| formula | space group | system | measured | functional | calculated band-gap energy [eV] |
|---|---|---|---|---|---|
| α-cristobalite silicon(IV) oxide | P4_12_12, tetragonal | -1.5% uniaxial strain along [001] | unstrained SiO2 (quartz, P3121): band gap = 9.0 eV (approximate) | HSE06@PBE | 7.3 |
| rhombohedral InKS2 | R-3m, rhombohedral | on the lattice of KLuS2 | - | DFT (PBE) | 1.7 |
| rhombohedral ZnMg6O7 | R-3m, rhombohedral | +1% biaxial strain in the (11-20) plane, other dimensions held | - | revPBE+D3(BJ) | 3.2 |
| Ag2CO3 | P21/m | +1.5% biaxial strain in the (100) plane | unstrained Ag2CO3 (monoclinic, P21/m): band gap = 2.5 eV | DFT (PBEsol) | 0.4 |
| hexagonal Pd2Si (dipalladium silicide) | P6_3/mmc, hexagonal | at 1.5 GPa | Pd2Si (P-62m) at ambient pressure: band gap = 0 eV (a metal, no gap) | r2SCAN meta-GGA | 0.0 |
| orthorhombic Al5Ta3 | Pmmm, orthorhombic | +1% biaxial strain in the (001) plane | - | LAK | 0.0 |
| hexagonal ordered InGa0.5Al0.5O3 | P-6m2, hexagonal | - | - | HSE06@PBE | 3.2 |
| Al4SbN3 | Cm | - | - | HSE03 | 0.0 |
| Pb2ZrHfSe6 | Cm | - | - | DFT (PBE) | 1.0 |
| orthorhombic Ti3TaSi3Ge | Pmm2, orthorhombic | +2.4% biaxial strain in the (001) plane | - | DFT (PBE) | 0.0 |
| rhombohedral AlP (aluminum monophosphide) | R-3m, rhombohedral | - | AlP (phase not stated): band gap = 2.45 eV (approximate) | PBE+D3(BJ) | 0.7 |
| MoSSe | P-3m1 | - | MoSSe (P3m1): optical gap = 1.68 eV (film, 1 layer, photoluminescence) | HSE06@PBE | 1.2 |
| Zr3Si5C8 | P3m1 | +1% uniaxial strain along [0001] | - | DFT (PBE) | 0.8 |
| cubic calcium titanium trioxide | - | at 6 GPa | CaTiO3 (Pnma) at ambient pressure: band gap = 3.62 eV | r2SCANh | 3.2 |
| monoclinic ZrSi2O6 | C2, monoclinic | +2% uniaxial strain along [100], other dimensions held | - | DFT (PBE) | 5.0 |
| trigonal Hf2ZrBa3O9 | P-3m1, trigonal | - | - | r2SCAN meta-GGA | 4.0 |
| orthorhombic HfSiO4 (hafnium(IV) silicate) | Cmmm, orthorhombic | at 6 GPa | HfSiO4 (amorphous) at ambient pressure: band gap = 6.0 eV | HSE06@PBE | 3.8 |
| monoclinic VTi3O6 | Pm, monoclinic | - | - | DFT (PBEsol) | 0.0 |
| InS (indium(II) sulfide) | - | 2D sheet, -0.75% biaxial strain in its plane | - | PBE0@PBE | 3.6 |
| FeSi-type ruthenium monosilicide | P2_13, cubic | -2.25% biaxial strain in the (001) plane, other dimensions held | unstrained RuSi (P213): band gap = 0.31 eV (activated resistivity) | DFT (PBE) | 0.1 |
| tetragonal Bi2O2S (bismuth oxysulphide) | I4/mmm, tetragonal | - | - | HSE06 hybrid DFT | 1.5 |
| tetragonal PbSnZr2Ba4O12 | I4/mmm, tetragonal | +1.12% shear strain between [110] and [001] | - | HSEsol | 2.6 |
| tetragonal Cd4Sc | I4/m, tetragonal | -3% uniaxial strain along [001], other dimensions held | - | AM05 | 0.0 |
| Re4S3Se3Te2 | P3m1 | - | - | DFT-LDA | 0.0 |